{"formula": "α-Ti", "sg": "P63/mmc", "measured": "volume 17.66 Å³/atom (diffraction)", "xc": "SevenNet-l3i5 (machine-learned potential)", "volume per atom [Å³ per atom]": 17.4}
{"formula": "tetragonal PdFe₂Ru", "sg": "P4/mmm", "case": "-0.8% (001) biaxial strain", "xc": "DFT (PBE)", "remark": "doubtful", "volume per atom [Å³ per atom]": 13.5}
{"formula": "orthorhombic B₂NSb", "sg": "Amm2", "xc": "PBE+D3(BJ)", "volume per atom [Å³ per atom]": 13.5}
{"formula": "Mg3Zn5O8", "sg": "Imm2", "case": "+0.75% biaxial strain in the (010) plane", "xc": "DFT (PBE)", "volume per atom [Å³ per atom]": 13.0}
{"formula": "tetragonal ordered Cd₀.₅Hg₀.₅S", "sg": "P-4m2", "xc": "MACE-MPA-0 (machine-learned potential)", "volume per atom [Å³ per atom]": 26.7}
{"formula": "tetragonal Ga₃P₂Sb", "sg": "I-4m2", "case": "-4.5% (110) biaxial strain", "xc": "DFT (PBEsol)", "volume per atom [Å³ per atom]": 21.5}
{"formula": "hexagonal GaBNP", "sg": "P-6m2", "case": "uniaxial strain ε = +0.8% along [11-20]", "xc": "PBEsol+D3", "volume per atom [Å³ per atom]": 14.8}
{"formula": "HfPtSe4", "sg": "C2/m", "case": "-1% biaxial strain in the (100) plane", "xc": "rev-vdW-DF2", "volume per atom [Å³ per atom]": 23.3}
{"formula": "hexagonal FeCo", "sg": "P-6m2", "case": "uniaxial strain ε = +2% along [0001]", "measured": "unstrained FeCo (Pm-3m): volume 11.66 Å³/atom (diffraction)", "xc": "MEAM (force field)", "volume per atom [Å³ per atom]": 11.5}
{"formula": "trigonal LiYOTe", "sg": "P3m1", "xc": "DFT (PBE)", "volume per atom [Å³ per atom]": 21.5}
{"formula": "hexagonal NbC (niobium carbide)", "sg": "P-6m2", "measured": "NbC (Fm-3m): volume 11.16 Å³/atom (diffraction)", "xc": "DFT (PBEsol)", "volume per atom [Å³ per atom]": 11.3}
{"formula": "tetragonal ordered Nb₀.₂₅Ta₀.₇₅", "sg": "P4/mmm", "xc": "DFT (PBEsol)", "volume per atom [Å³ per atom]": 17.6}